Formula & Symmetry & Theory & Remark & Formation energy per atom [eV/atom] & experimental value \\
\hline
MgYAg$_2$Si$_2$ & P-3m1, no. 164 & SCAN & - & -0.4 & - \\
As$_2$SiO$_5$ & Cmc2$_1$, no. 36 & HSE & - & -1.8 & - \\
Ba4PtP & P2/m & GGA-PBEsol & - & -0.7 & - \\
SrPt2Au3 & P6/mmm & SevenNet-l3i5 (machine-learned potential) & - & -0.4 & - \\
MnRhPtAu & Pmmm, no. 47 & r²SCAN & - & -0.3 & - \\
MgIr$_2$In & Fm-3m, no. 225 & DFT-LDA & - & -0.3 & - \\
Pt$_2$NiCuAl$_2$ & R3m, no. 160 & GGA-PBEsol & - & -0.4 & - \\
Ti5GaAl4 & P4/mmm & r²SCAN+rVV10 & doubtful: it includes the strain energy of another functional's geometry & -0.5 & - \\
Cs$_4$BeBi$_2$ & R-3m, no. 166 & GGA-PBEsol & - & -0.3 & - \\
Sc$_3$Pd$_2$Mg & P4/mmm, no. 123 & rev-vdW-DF2 & doubtful: it includes the strain energy of another functional's geometry & -0.6 & - \\
AuGeBi & P3m1 & PET-OMat-S (machine-learned potential) & doubtful: it relaxed to a cell whose proportions differ from the given one's by over 8% & 0.1 & - \\
SnB$_2$O$_3$H$_2$ & P31m, no. 157 & HSE & doubtful: it includes the strain energy of another functional's geometry & -1.4 & - \\
TiNbAl & P6$_3$/mmc, no. 194 & DFT-LDA & - & -0.3 & - \\
Sr$_6$SeTe$_5$ & C2/m, no. 12 & HSE & - & -2.0 & - \\
2H-copper(I) gallium oxide & P6$_3$/mmc, no. 194 & GGA-PBEsol & - & -1.4 & - \\
L12 TiNi$_3$ & Pm-3m, no. 221 & DFT-LDA & - & -0.5 & TiNi3 (P63/mmc): formation enthalpy -169 kJ/mol, or -0.437 eV per atom (by direct synthesis calorimetry) \\